{"formula": "Nb6W5Ni", "sg": "#71", "xc": "HISS", "cell volume per atom [A^3/atom]": 16.3}
{"formula": "Sc3In2N5", "sg": "Immm", "case": "+1.5% biaxial strain in the (100) plane", "xc": "PET-MAD-S 1.6 (machine-learned potential)", "cell volume per atom [A^3/atom]": 12.1}
{"formula": "C9H5N", "sg": "#2", "expt.": "volume = 11.28 Å³/atom (120 K, diffraction)", "xc": "r²SCAN+rVV10", "cell volume per atom [A^3/atom]": 10.7}
{"formula": "Cd3Mg2STe4", "sg": "#8", "xc": "GGA-PBEsol", "cell volume per atom [A^3/atom]": 31.6}
{"formula": "Au4Ag4Ge", "sg": "#139", "xc": "GGA-PBEsol", "cell volume per atom [A^3/atom]": 16.9}
{"formula": "NaLiTlPO4", "sg": "#82", "xc": "HSE", "cell volume per atom [A^3/atom]": 13.4}
{"formula": "Pb2Ti2O5", "sg": "#47", "xc": "MACE-MPA-0 (machine-learned potential)", "cell volume per atom [A^3/atom]": 14.0}
{"formula": "Lu2CoCuO6", "sg": "#148", "xc": "PET-OMat-S (machine-learned potential)", "cell volume per atom [A^3/atom]": 10.7}
{"formula": "Sr4MgO5", "sg": "#87", "xc": "MACE-MPA-0 (machine-learned potential)", "cell volume per atom [A^3/atom]": 16.1}
{"formula": "HfZrTaS6", "sg": "#156", "xc": "rev-vdW-DF2", "cell volume per atom [A^3/atom]": 21.1}
{"formula": "AgPbBi2Te4", "sg": "#10", "case": "pressure: 2 GPa", "xc": "rMS-RPBEl", "cell volume per atom [A^3/atom]": 30.2}
{"formula": "TiGa2", "sg": "#65", "case": "under uniaxial strain of -1.2% in the [010] direction", "xc": "CHGNet 0.3.0 (machine-learned potential)", "cell volume per atom [A^3/atom]": 15.9}
{"formula": "TaAu5", "sg": "#123", "xc": "r²SCAN", "cell volume per atom [A^3/atom]": 17.5}
{"formula": "MgPd2Ag", "sg": "#123", "xc": "HSE", "cell volume per atom [A^3/atom]": 16.0}
{"formula": "Ti4MnPd3", "sg": "#123", "xc": "BEEF-vdW", "cell volume per atom [A^3/atom]": 15.3}
{"formula": "MoCo4Pt", "sg": "#216", "xc": "MACE-MPA-0 (machine-learned potential)", "cell volume per atom [A^3/atom]": 12.1}
{"formula": "Ag2FeSnS4", "sg": "#42", "case": "(001) plane strained biaxially by +2%", "expt.": "unstrained Ag2FeSnS4 (I-42m): volume = 22.57 Å³/atom (diffraction)", "xc": "GGA-PBEsol", "cell volume per atom [A^3/atom]": 22.1}
{"formula": "Li6Si", "sg": "R-3m", "xc": "r²SCAN+rVV10", "cell volume per atom [A^3/atom]": 16.6}
{"formula": "Mo3IrN", "sg": "#221", "xc": "r²SCAN", "cell volume per atom [A^3/atom]": 13.5}
{"formula": "Ga2Te5", "sg": "C2/m", "xc": "MACE-MPA-0 (machine-learned potential)", "remark": "doubtful: it relaxed to a cell whose proportions differ from the given one's by over 8%", "cell volume per atom [A^3/atom]": 32.1}
{"formula": "AgRhSi2", "sg": "P21/m", "xc": "HSEsol", "cell volume per atom [A^3/atom]": 15.2}
{"formula": "YCu3B2", "sg": "#191", "xc": "r²SCAN", "cell volume per atom [A^3/atom]": 11.9}
{"formula": "antimony pentachloride (SbCl5)", "sg": "#14", "case": "pressure: 2 GPa", "expt.": "SbCl5 (P21/c) at ambient pressure: volume = 27.27 Å³/atom (diffraction)", "xc": "r²SCAN+D4", "cell volume per atom [A^3/atom]": 24.5}
{"formula": "Ba2Au3In4Ga", "sg": "#115", "case": "(100) plane strained biaxially by -1.5%", "xc": "GGA-PBEsol", "cell volume per atom [A^3/atom]": 25.1}